## ScTaO4 [P-1], +1.5% uniaxial strain along [100], other dimensions held
PBEsol results
minimum optical phonon frequency ω_min at the Γ point (imaginary modes negative): 123.1 cm-1
average ε∞: 5.455
mean long-wavelength refractive index: 2.336

## A15 Nb3Al [Pm-3n]
PET-OMAD-S (machine-learned potential) results
E_form: -0.18 eV atom⁻¹
experimental value: formation enthalpy -77 kJ/mol (powder, 298 K, Knudsen effusion vapour pressure)

## Fe4MnNi2 [R-3m]
WC results
remark: doubtful: it includes the strain energy of another functional's geometry
E_form: 0.12 eV atom⁻¹

## CSi3 [R3m]
PW91 results
atomic volume: 14.9 Å³ per atom

## RuPt [P4/mmm], -1.6% biaxial strain in the (001) plane
PBEsol results
DOS within ~0.2 eV of EF: 1.308 states/eV per atom
⟨vF⟩: 4.949 10⁵ m/s
mean in-plane stress (negative in compression): -8.070 GPa

## Tl6SiGeF14 [Cmmm], at 4.5 GPa
revPBE results
directionally averaged hole effective mass (harmonic mean): 1.085 m₀

## ordered Na0.5Li0.5NbO3 [R3], +1.5% biaxial strain in the (11-20) plane
HSE06@PBE results
theoretical lowest direct band-gap energy E_dir: 5.967 eV

## Nb2TiWO8 [Cm]
PBEsol results
atomic volume: 12.4 Å³ per atom

## ordered Mg0.5Zn0.5O [P-4m2], -0.75% biaxial strain in the (001) plane
PBE results
a-axis lattice constant: 3.260 Å
lattice parameter c: 4.602 Å
mass density: 4.133 g/cm³
mean nearest-neighbor separation: 1.988 Å
shortest Mg–X distance (X in the first shell): 1.981 Å
longest Mg bond length in the first coordination shell: 1.981 Å

## GeSe, nanosheet, +4.8% uniaxial strain along a shortest lattice vector
PBEsol results
minimum optical phonon frequency ω_min at the Γ point (imaginary modes negative): -64.68 cm-1

## zinc-blende AlP [F-43m], -1.2% biaxial strain in the (110) plane
PBEsol0 results
theoretical bandgap: 2.75 eV
experimental value: unstrained AlP (F-43m): band gap 2.43 eV

## Pd3Au2CoSn2 [Pmm2]
SevenNet-0 (machine-learned potential) results
remark: not the ground state
atomic volume: 16.9 Å³ per atom

## 2H-PbI2, +3% biaxial strain in the (0001) plane
GW (G0W0 from PBE) results
theoretical bandgap: 2.97 eV
experimental value: unstrained PbI2 (hexagonal, P-3m1): band gap 2.32 eV (298 K)

## TiZrGe [Cmcm]
MACE-MPA-0 (machine-learned potential) results
G_VRH: 64.46 GPa
isotropic Young's modulus in the Voigt–Reuss–Hill (VRH) scheme: 163.4 GPa
highest Gamma-point phonon wavenumber of the calculated cell: 239.4 cm-1
polycrystalline Poisson's ratio ν (Hill average): 0.267
longitudinal sound speed in the polycrystalline material: 5.634 km/s
polycrystalline transverse sound velocity: 3.175 km/s

## infinite-layer SrCuO2
r²SCAN+rVV10 results
DOS within ~0.2 eV of EF: 0.173 states/eV per atom
⟨vF⟩: 6.929 10⁵ m/s

## ordered AlSe0.5S0.5 [R3m]
PET-OMAD-S+D3(BJ) (machine-learned potential) results
atomic volume: 21.8 Å³ per atom

## ordered ZnS0.25Se0.5Te0.25 [P3m1], +2.4% biaxial strain in the (0001) plane, other dimensions held
PBE results
remark: doubtful: the gap is so narrow that the bands may be inverted
directionally averaged hole effective mass (harmonic mean): 0.234 m₀

## SnI2 [C2/m], on the lattice of CoI2
rVV10 results
mean nearest-neighbor separation: 2.967 Å
average Sn-site bond length (6 nearest neighbors): 2.981 Å

## MgSiP2 [Pna21]
vdW-DF-cx results
atomic volume: 21.3 Å³ per atom
experimental value: MgSiP2 (I-42d): volume 20.65 Å³/atom (diffraction)

## Al [Fm-3m]
PBEsol results
atomic volume: 16.2 Å³ per atom
experimental value: volume 16.60 Å³/atom (diffraction)

## LaNaTi2O6 [P4/mmm]
PBE results
remark: without LO-TO splitting
top zone-centre optical mode: 749 cm-1

## ordered In0.25Al0.75N [P3m1], -1% biaxial strain in the (0001) plane
HSE06@PBE results
theoretical bandgap: 2.51 eV

## ordered Ge0.5Si0.5O2 [P2]
HSE06@PBE results
theoretical bandgap: 6.22 eV

## Li2BiVO6 [R3], on the lattice of Li2BiNbO6
PBE results
electron band mass: 1.21 m₀